Computed values

formula	space group	functional	conduction-band effective mass [m0]	experiment
orthorhombic ScSeBr	Pmmn, #59	r²SCAN	1.18	-
tetragonal TlSe	I4/mcm, #140	r²SCAN	0.25	electron mass = 0.3 m_e (conductivity and Hall effect)
defect chalcopyrite MnGa2Se4	-	r2SCAN+rVV10	0.64	-
monoclinic RbAg3TeSe	C2/m, #12	r2SCAN+rVV10	0.21	-